DFT results

PBEsol run on intermetallic Be5Fe [F-43m], ferromagnetically ordered finished: density of states within about 0.4 eV of the Fermi energy = 0.555 states/eV per atom, spin polarization ratio near the Fermi energy = -49.88 %, largest local spin magnetic moment μ_spin = 1.281 μB
LDA run on Co2Ga2Ge [P-3m1], +1% biaxial strain in the (0001) plane finished: density of states within about 0.2 eV of the Fermi energy = 0.684 states/eV per atom
SOGGA run on Ti3Pd5 [P4/mmm], -1.2% uniaxial strain along [100] finished: volume = 15 A^3/atom
MACE-MPA-0 (machine-learned potential) run on silver manganese sulfide (AgMnS2) [P63/mmc] finished: modulus of rigidity (Hill average) = 21.70 GPa, E_VRH = 55.53 GPa, elastic stiffness coefficient c11 = 58.78 GPa, elastic stiffness coefficient c12 = 10.40 GPa, elastic stiffness coefficient c13 = 35.25 GPa, elastic stiffness coefficient c33 = 163.9 GPa
PBEsol run on tantalum titanium niobium germanide (TaTiNb4Ge4) [P4/m], biaxial ε∥ = +2.25%, (110) plane finished: density of states within about 0.2 eV of the Fermi energy = 0.567 states/eV per atom, ΔE vs. the undeformed cell = 16.50 meV per atom, direction-averaged in-plane stress σip (positive for tension) = 7.137 GPa
MACE-MPA-0 (machine-learned potential) run on Zn7Se5Te2 [R3m] finished: E_form = -0.6 eV atom⁻¹
WC run on In3AuAl3Ge2 [P-62m] (remark: doubtful) finished: density of states within about 0.2 eV of the Fermi energy = 0.370 states/eV per atom
HSE06 run on CaCoNiGe2 [P42/mmc] finished: calculated energy band gap = 0.0 eV
r2SCAN run on Cd5ZnS2Te4 [Cm], +3% equibiaxial strain in (001), other strain components zero finished: electron effective mass m* = 0.10 mₑ
r2SCAN run on CdSnAsSb [Cc], +2% [001] uniaxial strain finished: maximum distance from As to its first-shell neighbors = 2.670 Å, mean transverse strain ε_trans = -0.568 %
r2SCAN run on Cd2ZnC10N4O8H14Cl4 [P-1] finished: K0 = 20 GPa
PBEsol run on francium zirconium hydride (Fr2ZrH6) [P-3m1] finished: volume = 19 A^3/atom
HSE06 run on Na2ZnSiSe4 [I-4], at a pressure of 2 GPa finished: volume = 24 A^3/atom
PBEsol run on silver lanthanum yttrium sulfide (Ag2LaYS4) [I-4m2] finished: E_form = -1.3 eV atom⁻¹
LDA run on TlCdCrI6 [P312] finished: harmonic mean of the directional hole effective masses = 0.674 mₑ, largest local spin magnetic moment μ_spin = 2.729 μB, MCA energy (positive for easy-axis anisotropy) = -0.059 meV per atom, uniaxial magnetocrystalline anisotropy constant Ku (positive for easy axis) = -0.266 MJ/m³, M_orb for the most magnetic atomic species = 0.085 μB
OFR2 run on molybdenum platinum boride (Mo3PtB4) [Pmmm] finished: power reflection coefficient at 589 nm = 61.16 %, index of refraction at 589 nm = 3.221, imaginary refractive index (589 nm) = 3.918, index of refraction at 193 nm = 2.050, imaginary refractive index (193 nm) = 2.372
LAK run on SnC2N2O2 [P-1] finished: electron effective mass m* = 0.97 mₑ
SevenNet-0 (machine-learned potential) run on indium aluminum fluoride (In2AlF6) [C2/m] finished: E_form = -2.7 eV atom⁻¹
vdW-DF3-opt2 run on Al4BN4As [R3m] (remark: doubtful: it includes the strain energy of another functional's geometry) finished: E_form = -0.9 eV atom⁻¹
r2SCAN run on palladium mercury germanide (Pd8HgGe2) [C2/m] finished: density of states within about 0.4 eV of the Fermi energy = 0.385 states/eV per atom
HSE06 run on In4SeS [Amm2], biaxial ε∥ = +0.5%, (001) plane finished: calculated energy band gap = 0.0 eV
PBEsol run on FeCo9Pt2 [P3m1] finished: lattice parameter along the a axis = 2.563 Å, c lattice constant = 24.31 Å, density ρ = 11.73 g cm⁻³, mean nearest-neighbour distance = 2.449 Å, shortest center-to-vertex distance in the Fe coordination polyhedron = 2.506 Å, maximum distance from Fe to its first-shell neighbors = 2.663 Å
HSE06 run on kesterite-type copper zinc tin sulphide, +2.4% equibiaxial strain in (110), other strain components zero finished: mean nearest-neighbour distance = 2.380 Å, shortest center-to-vertex distance in the Sn coordination polyhedron = 2.435 Å, maximum distance from Sn to its first-shell neighbors = 2.443 Å
r2SCAN run on FeGa3 (iron trigallide) [P42/mnm], -0.75% [100] uniaxial strain finished: volume = 15 A^3/atom; vs measured: unstrained FeGa3 (P42/mnm): volume = 16.12 Å³/atom (diffraction)
PBEsol run on intermetallic Nb4W2CoAg [R-3m] (remark: without LO-TO splitting) finished: top zone-centre optical mode = 221 cm-1
PBEsol run on RbAuCl4 (rubidium tetrachloroaurate(III)) [C2/c] (remark: doubtful) finished: harmonic mean of the directional hole effective masses = 3.030 mₑ
MACE-MPA-0 (machine-learned potential) run on aluminum germanide (Al6Ge5) [R-3c] finished: elastic stiffness coefficient c44 = 18.13 GPa, νH = 0.359, longitudinal wave speed cL in a polycrystal = 5.147 km/s, isotropic aggregate VS = 2.415 km/s, θD from elastic constants = 294.7 K
MACE-MPA-0 (machine-learned potential) run on MnPt5Sb [P4/mmm] finished: modulus of rigidity (Hill average) = 61.76 GPa, E_VRH = 167.1 GPa, elastic stiffness coefficient c11 = 245.3 GPa, elastic stiffness coefficient c12 = 162.2 GPa, elastic stiffness coefficient c13 = 156.6 GPa, elastic stiffness coefficient c33 = 256.8 GPa
AM05 run on Ga2Al4P3Sb3 [P-4m2], P-4m2 atomic arrangement with 22% mixed pairs finished: volume = 25 A^3/atom
SevenNet-0 (machine-learned potential) run on Y3BiO7 [Cmcm] finished: K0 = 142 GPa
r2SCAN run on indium gallium arsenide (In3Ga5As8) [R3m], at a pressure of 1 GPa finished: volume change = -1.557 %
r2SCAN+rVV10 run on Bi3GaS3Te3 [Pm] finished: E_onset (α = 10 μm⁻¹) = 1.786 eV, power reflection coefficient at 589 nm = 47.07 %, index of refraction at 589 nm = 4.983, imaginary refractive index (589 nm) = 1.365, index of refraction at 193 nm = 0.958, imaginary refractive index (193 nm) = 1.582